Computed values

Task: estimate the GW (G0W0 from PBE) result for Ca3SiS (P3m1).
Answer: calculated energy band gap 1.49 eV

Q: What does MACE-MPA-0 (machine-learned potential) give for manganese iron gallium silicide (Mn3Fe3GaSi) (R3m, #160)?
A: The K_0 is 163 GPa.

Task: estimate the SevenNet-0 (machine-learned potential) result for Nb2CGe (R-3m).
Answer: modulus of rigidity (Hill average) 53.62 GPa, Hill Young's modulus E_H 146.8 GPa, C11 254.5 GPa, C12 146.4 GPa, C13 154.9 GPa and C33 250.9 GPa

Task: estimate the PET-MAD-S 1.6 (machine-learned potential) result for SnCuPF (P4/mmm, #123).
Answer: modulus of rigidity (Hill average) 35.16 GPa, Hill Young's modulus E_H 90.82 GPa, C11 96.99 GPa, C12 38.82 GPa, C13 34.11 GPa and C33 320.1 GPa

Q: What does PW91 give for Au (Fm-3m)?
A: The density of states within about 0.2 eV of the Fermi energy is 0.292 states/eV per atom and the ⟨v_F⟩ is 13.31 10⁵ m/s.

Experimentally, MnTe (hexagonal, P63/mmc) has a longitudinal speed of sound of 3.32 km/s (306 K, in 40 kOe magnetic field), a transverse speed of sound of 1.83 km/s (81 K, in 40 kOe magnetic field) and a Debye temperature of 160 K.
Task: estimate the DFT (LDA) result for MnTe (P63/mmc).
Answer: longitudinal acoustic velocity (polycrystalline average) 3.618 km s⁻¹, v_t (polycrystal) 2.076 km s⁻¹ and Debye characteristic temperature from elastic data 246.8 K

Task: estimate the vdW-DF-C09 result for Au2O3 (Fdd2).
Answer: calculated energy band gap 0.72 eV

When CdSe (F-43m) is measured, the Young's modulus is 53 GPa (film, on GaSb (211)B substrate, nanoindentation). When unstrained CdSe (P63mc) is measured, the shear modulus is 15.29 GPa (polycrystal, 295 K, from pulse-echo speeds of sound).
Task: estimate the DFT-PBEsol result for cadmium selenide (CdSe) (F-43m, #216) (lattice fixed to that of CdS).
Answer: modulus of rigidity (Hill average) 8.25 GPa, Hill Young's modulus E_H 24.05 GPa, C11 97.50 GPa, C12 90.57 GPa and C44 14.56 GPa

In experiments on TiO2 (P42/mnm), the highest zone-centre phonon is 828 cm⁻¹ (300 K, polarised Raman).
Task: estimate the GFN1-xTB (tight binding) result for brookite TiO2 (Pbca) (remark: without LO-TO splitting).
Answer: highest-frequency Γ mode without LO–TO splitting 743 cm^-1

Task: estimate the DFT-PBE result for Li2MnF6 (P-31c) (spins ferromagnetic).
Answer: enthalpy of formation -2.67 eV atom⁻¹

Task: estimate the DFT-PBE result for scandium lead bismuth oxide (ScPb2BiO6) (Fm-3m, #225).
Answer: cell volume per atom 14.6 A^3/atom

In experiments on unstrained In2Si2O7 (C2/m), the volume is 11.89 Å³/atom (300 K, diffraction).
Q: What does CHGNet 0.3.0 (machine-learned potential) give for thortveitite-type In2Si2O7 (+1% (001) biaxial strain)?
A: The cell volume per atom is 12.5 A^3/atom.